When Ba3WO6 [P-1] (at 300 K) is calculated with DFT (r2SCAN), the lattice thermal conductivity is 1.1 W/(m K), the isotopically pure lattice thermal conductivity is 1.1 W/(m K), the lattice thermal conductivity in 100 nm grains is 1.0 W/(m K), the lattice thermal diffusivity is 0.56 mm²/s, the isochoric heat capacity is 1.99 MJ/(m³ K) and the heat capacity weighted anharmonic linewidth percent of frequency is 6.8.

Measurements on Ge (Fd-3m) find a thermal conductivity of 0.6 W/(cm K) (diamond). We ran DFT (r2SCAN) on diamond-cubic Ge [Fd-3m] (at 300 K) and found that its lattice thermal conductivity is 62 W/(m K), its isotopically pure lattice thermal conductivity is 71 W/(m K), its lattice thermal conductivity in 100 nm grains is 20 W/(m K), its lattice thermal diffusivity is 37 mm²/s, its isochoric heat capacity is 1.68 MJ/(m³ K) and its heat capacity weighted anharmonic linewidth percent of frequency is 0.42.

We ran DFT (r2SCAN) on triclinic MgIn2(BO3)2 [P-1] (evaluated at temperature T = 600 K) and found that its lattice thermal conductivity is 2.1 W/(m K), its isotopically pure lattice thermal conductivity is 2.1 W/(m K), its lattice thermal conductivity in 100 nm grains is 1.9 W/(m K), its lattice thermal diffusivity is 0.70 mm²/s, its isochoric heat capacity is 3.01 MJ/(m³ K) and its heat capacity weighted anharmonic linewidth percent of frequency is 5.5.

We ran DFT (r2SCAN) on MnAl2SeS3 [P1] (at 300 K) and found that its lattice thermal conductivity (a) is 8.1 W/(m K), its lattice thermal conductivity (b) is 8.3 W/(m K) and its lattice thermal conductivity (c) is 9.8 W/(m K).

When tetragonal YSc(AsO4)2 [I-4m2] (evaluated at temperature T = 600 K) is calculated with DFT (r2SCAN), the lattice thermal conductivity is 3.8 W/(m K), the isotopically pure lattice thermal conductivity is 3.8 W/(m K), the lattice thermal conductivity in 100 nm grains is 3.2 W/(m K), the lattice thermal diffusivity is 1.2 mm²/s, the isochoric heat capacity is 3.04 MJ/(m³ K) and the heat capacity weighted anharmonic linewidth percent of frequency is 4.2.

When tetragonal AgCuIn2S4 [I-4] (evaluated at temperature T = 300 K) is calculated with DFT (r2SCAN), the lattice thermal conductivity is 2.5 W/(m K), the isotopically pure lattice thermal conductivity is 2.5 W/(m K), the lattice thermal conductivity in 100 nm grains is 1.4 W/(m K), the lattice thermal diffusivity is 1.5 mm²/s, the isochoric heat capacity is 1.67 MJ/(m³ K) and the heat capacity weighted anharmonic linewidth percent of frequency is 2.2.

When tetragonal ordered Sr0.2Ca0.8Te [I4/mmm] (evaluated at temperature T = 600 K) is calculated with r2SCAN+rVV10, the lattice thermal conductivity (a) is 4.1 W/(m K), the lattice thermal conductivity (b) is 4.1 W/(m K) and the lattice thermal conductivity (c) is 2.8 W/(m K).

When monoclinic CsSc5S8 [C2/m] (evaluated at temperature T = 600 K) is calculated with DFT (r2SCAN), the lattice thermal conductivity (a) is 1.1 W/(m K), the lattice thermal conductivity (b) is 2.4 W/(m K) and the lattice thermal conductivity (c) is 0.92 W/(m K).

We ran r2SCAN+U on rhombohedral Sr6YCr(BO3)6 [R-3] (evaluated at temperature T = 600 K) and found that its lattice thermal conductivity is 1.4 W/(m K), its isotopically pure lattice thermal conductivity is 1.4 W/(m K), its lattice thermal conductivity in 100 nm grains is 1.3 W/(m K), its lattice thermal diffusivity is 0.47 mm²/s, its isochoric heat capacity is 2.92 MJ/(m³ K) and its heat capacity weighted anharmonic linewidth percent of frequency is 5.0.

When BaSrMnO4 [I4mm] (at 300 K) is calculated with r2SCAN+U, the lattice thermal conductivity is 6.6 W/(m K), the isotopically pure lattice thermal conductivity is 6.7 W/(m K), the lattice thermal conductivity in 100 nm grains is 4.5 W/(m K), the lattice thermal diffusivity is 2.7 mm²/s, the isochoric heat capacity is 2.49 MJ/(m³ K) and the heat capacity weighted anharmonic linewidth percent of frequency is 2.2.

We ran DFT (r2SCAN) on orthorhombic TaO2 [Pbca] (evaluated at temperature T = 300 K) and found that its lattice thermal conductivity is 10 W/(m K), its isotopically pure lattice thermal conductivity is 10 W/(m K), its lattice thermal conductivity in 100 nm grains is 6.5 W/(m K), its lattice thermal diffusivity is 3.8 mm²/s, its isochoric heat capacity is 2.73 MJ/(m³ K) and its heat capacity weighted anharmonic linewidth percent of frequency is 1.4.

When monoclinic InSeS [P21/c] (evaluated at temperature T = 600 K) is calculated with r2SCAN+rVV10, the lattice thermal conductivity (a) is 1.2 W/(m K), the lattice thermal conductivity (b) is 0.78 W/(m K) and the lattice thermal conductivity (c) is 1.2 W/(m K).

When tetragonal ordered Mg0.75Zn0.25O [P4/mmm] (evaluated at temperature T = 600 K) is calculated with DFT (r2SCAN), the lattice thermal conductivity (a) is 10 W/(m K), the lattice thermal conductivity (b) is 10 W/(m K) and the lattice thermal conductivity (c) is 7.4 W/(m K).

We ran r2SCAN+rVV10 on monoclinic Cu2HgGeTeSe3 [Cm] (evaluated at temperature T = 300 K) and found that its lattice thermal conductivity is 1.6 W/(m K), its isotopically pure lattice thermal conductivity is 1.6 W/(m K), its lattice thermal conductivity in 100 nm grains is 1.0 W/(m K), its lattice thermal diffusivity is 0.96 mm²/s, its isochoric heat capacity is 1.64 MJ/(m³ K) and its heat capacity weighted anharmonic linewidth percent of frequency is 3.7.

We ran r2SCAN+rVV10 on monoclinic ZrSeS [P21/m] (evaluated at temperature T = 300 K) and found that its lattice thermal conductivity (a) is 11 W/(m K), its lattice thermal conductivity (b) is 11 W/(m K) and its lattice thermal conductivity (c) is 2.3 W/(m K).

We ran DFT (r2SCAN) on cubic SrLa2O4 [Fd-3m] (evaluated at temperature T = 600 K) and found that its lattice thermal conductivity is 3.9 W/(m K), its isotopically pure lattice thermal conductivity is 3.9 W/(m K), its lattice thermal conductivity in 100 nm grains is 2.5 W/(m K), its lattice thermal diffusivity is 1.9 mm²/s, its isochoric heat capacity is 2.04 MJ/(m³ K) and its heat capacity weighted anharmonic linewidth percent of frequency is 5.9.

When YAlO2S [P4mm] (at 300 K) is calculated with DFT (r2SCAN), the lattice thermal conductivity is 24 W/(m K), the isotopically pure lattice thermal conductivity is 24 W/(m K), the lattice thermal conductivity in 100 nm grains is 13 W/(m K), the lattice thermal diffusivity is 11 mm²/s, the isochoric heat capacity is 2.20 MJ/(m³ K) and the heat capacity weighted anharmonic linewidth percent of frequency is 0.98.

Experimentally, CaF2 (Fm-3m) has a thermal conductivity of 10 W/(m K) (295 K). We ran DFT (r2SCAN) on CaF2 [Fm-3m] (at 300 K) and found that its lattice thermal conductivity is 11 W/(m K), its isotopically pure lattice thermal conductivity is 11 W/(m K), its lattice thermal conductivity in 100 nm grains is 8.7 W/(m K), its lattice thermal diffusivity is 4.1 mm²/s, its isochoric heat capacity is 2.70 MJ/(m³ K) and its heat capacity weighted anharmonic linewidth percent of frequency is 2.6.

When Mn2Sb2O7 [Fd-3m] (at 300 K) is calculated with r2SCAN+U, the lattice thermal conductivity is 2.5 W/(m K), the isotopically pure lattice thermal conductivity is 2.5 W/(m K), the lattice thermal conductivity in 100 nm grains is 2.1 W/(m K), the lattice thermal diffusivity is 0.95 mm²/s, the isochoric heat capacity is 2.67 MJ/(m³ K) and the heat capacity weighted anharmonic linewidth percent of frequency is 6.0.

We ran DFT (r2SCAN) on monoclinic Zr3O3N2 [Cm] (evaluated at temperature T = 600 K) and found that its lattice thermal conductivity is 5.4 W/(m K), its isotopically pure lattice thermal conductivity is 5.4 W/(m K), its lattice thermal conductivity in 100 nm grains is 3.9 W/(m K), its lattice thermal diffusivity is 2.0 mm²/s, its isochoric heat capacity is 2.66 MJ/(m³ K) and its heat capacity weighted anharmonic linewidth percent of frequency is 4.4.

We ran DFT (r2SCAN) on orthorhombic ZnInRhO4 [Imma] (evaluated at temperature T = 300 K) and found that its lattice thermal conductivity (a) is 25 W/(m K), its lattice thermal conductivity (b) is 20 W/(m K) and its lattice thermal conductivity (c) is 20 W/(m K).

When Zn3CoO4 [Pmn21] (at 300 K) is calculated with r2SCAN+U, the lattice thermal conductivity is 41 W/(m K), the isotopically pure lattice thermal conductivity is 44 W/(m K), the lattice thermal conductivity in 100 nm grains is 19 W/(m K), the lattice thermal diffusivity is 15 mm²/s, the isochoric heat capacity is 2.79 MJ/(m³ K) and the heat capacity weighted anharmonic linewidth percent of frequency is 0.73.

We ran DFT (r2SCAN) on monoclinic Na5OsO6 [C2/m] (evaluated at temperature T = 300 K) and found that its lattice thermal conductivity (a) is 2.6 W/(m K), its lattice thermal conductivity (b) is 2.7 W/(m K) and its lattice thermal conductivity (c) is 2.6 W/(m K).

We ran DFT (r2SCAN) on monoclinic Ag2P2O7 [C2/c] (evaluated at temperature T = 300 K) and found that its lattice thermal conductivity (a) is 3.2 W/(m K), its lattice thermal conductivity (b) is 2.0 W/(m K) and its lattice thermal conductivity (c) is 2.7 W/(m K).

We ran DFT (r2SCAN) on Nb3Te [Pm-3n] (at 600 K) (remark: metallic, and in good metals electrons carry most of the heat; by r2SCAN, their part is 22 W/(m K) at 300 K; the lattice part leaves out scattering by electrons, so may be too high) and found that its lattice thermal conductivity is 9.8 W/(m K), its isotopically pure lattice thermal conductivity is 9.9 W/(m K), its lattice thermal conductivity in 100 nm grains is 7.9 W/(m K), its lattice thermal diffusivity is 4.4 mm²/s, its isochoric heat capacity is 2.23 MJ/(m³ K) and its heat capacity weighted anharmonic linewidth percent of frequency is 0.65.

When LiAg3Ru2O6 [C2/m] (at 300 K) is calculated with DFT (r2SCAN), the lattice thermal conductivity is 9.0 W/(m K), the isotopically pure lattice thermal conductivity is 9.1 W/(m K), the lattice thermal conductivity in 100 nm grains is 5.7 W/(m K), the lattice thermal diffusivity is 3.3 mm²/s, the isochoric heat capacity is 2.71 MJ/(m³ K) and the heat capacity weighted anharmonic linewidth percent of frequency is 2.1.

We ran DFT (r2SCAN) on monoclinic LaCuTeS [P21/c] (evaluated at temperature T = 600 K) and found that its lattice thermal conductivity is 0.92 W/(m K), its isotopically pure lattice thermal conductivity is 0.92 W/(m K), its lattice thermal conductivity in 100 nm grains is 0.78 W/(m K), its lattice thermal diffusivity is 0.54 mm²/s, its isochoric heat capacity is 1.72 MJ/(m³ K) and its heat capacity weighted anharmonic linewidth percent of frequency is 6.1.

We ran DFT (r2SCAN) on rhombohedral LuCuO2 [R-3m] (evaluated at temperature T = 600 K) and found that its lattice thermal conductivity is 8.3 W/(m K), its isotopically pure lattice thermal conductivity is 8.3 W/(m K), its lattice thermal conductivity in 100 nm grains is 5.1 W/(m K), its lattice thermal diffusivity is 3.1 mm²/s, its isochoric heat capacity is 2.70 MJ/(m³ K) and its heat capacity weighted anharmonic linewidth percent of frequency is 3.7.

We ran DFT (r2SCAN) on rhombohedral Ho6WO12 [R-3] (evaluated at temperature T = 300 K) and found that its lattice thermal conductivity (a) is 3.8 W/(m K), its lattice thermal conductivity (b) is 3.8 W/(m K) and its lattice thermal conductivity (c) is 5.0 W/(m K).

When orthorhombic Rb2P2S6 [Immm] (evaluated at temperature T = 300 K) is calculated with r2SCAN+rVV10, the lattice thermal conductivity (a) is 1.3 W/(m K), the lattice thermal conductivity (b) is 0.51 W/(m K) and the lattice thermal conductivity (c) is 0.78 W/(m K).

When triclinic La6CrGe2S14 [P1] (evaluated at temperature T = 300 K) is calculated with DFT (r2SCAN), the lattice thermal conductivity (a) is 1.6 W/(m K), the lattice thermal conductivity (b) is 1.4 W/(m K) and the lattice thermal conductivity (c) is 1.4 W/(m K).

We ran r2SCAN+U on orthorhombic Mn2SiO4 [Pnma] (evaluated at temperature T = 600 K) and found that its lattice thermal conductivity is 2.2 W/(m K), its isotopically pure lattice thermal conductivity is 2.2 W/(m K), its lattice thermal conductivity in 100 nm grains is 2.0 W/(m K), its lattice thermal diffusivity is 0.68 mm²/s, its isochoric heat capacity is 3.22 MJ/(m³ K) and its heat capacity weighted anharmonic linewidth percent of frequency is 6.3.